CsPb<sub>2</sub>F<sub>5</sub> (space group #139) / r²SCAN+rVV10+SOC / average volume per atom 18.5 Å3/atom
Cr<sub>6</sub>AlSi (space group #123) / DFT (PBEsol) (remark: doubtful) / average volume per atom 11.8 Å3/atom
NaCaBN<sub>2</sub> (space group #119) / DFT (r2SCAN) / average volume per atom 17.7 Å3/atom
ordered CsAsTe0.5S0.5Se2 (space group P1) / DFT (PBEsol) / average volume per atom 33.8 Å3/atom
t-elemental selenium, -1.5% biaxial strain parallel to (10-10) / r²SCAN+D3(BJ) / average volume per atom 27.0 Å3/atom; vs experiment: unstrained Se (P3221): volume = 27.10 Å³/atom (diffraction)
Pt<sub>4</sub>S<sub>2</sub>Se<sub>5</sub>Te (space group #156) / rVV10 / average volume per atom 21.7 Å3/atom
magnesium carbodiimide (MgCN<sub>2</sub>) (space group #194), ε_[1-100] = -3.6%, uniaxial / DFT (PBEsol) / average volume per atom 10.6 Å3/atom
Hf<sub>2</sub>S<sub>3</sub> (space group #166) / rev-vdW-DF2 / average volume per atom 19.6 Å3/atom
TaPtSe<sub>3</sub>Te (space group #8), -2.4% biaxial strain parallel to (100) / vdW-DF-cx / average volume per atom 22.7 Å3/atom
elemental chlorine (Cl) (space group #14), at 3 gigapascals / HSE06+D3 / average volume per atom 24.2 Å3/atom; vs experiment: Cl (Cmce) at ambient pressure: volume = 29.05 Å³/atom (diffraction)
KIn<sub>3</sub>Br<sub>4</sub> (space group #65) / DFT (PBEsol) / average volume per atom 34.6 Å3/atom
Sn<sub>2</sub>SiGe<sub>3</sub> (space group #156) / DFT-LDA / average volume per atom 25.4 Å3/atom
beryllium monoxide (BeO) (space group #136), ε_[110] = +1%, uniaxial / DFT (r2SCAN) / average volume per atom 7.2 Å3/atom; vs experiment: unstrained BeO (P42/mnm): volume = 6.97 Å³/atom (diffraction)
Ta<sub>3</sub>NbCo<sub>4</sub>Ge<sub>4</sub> (space group #215), ε_[110] = +0.5%, uniaxial / HSE12 / average volume per atom 14.9 Å3/atom
LaGaAl (space group #194) / PET-OMat-S (machine-learned potential) / average volume per atom 24.6 Å3/atom
Mg<sub>4</sub>BrClI<sub>6</sub> (space group #8) / r²SCAN+D3(BJ)-ATM / average volume per atom 32.6 Å3/atom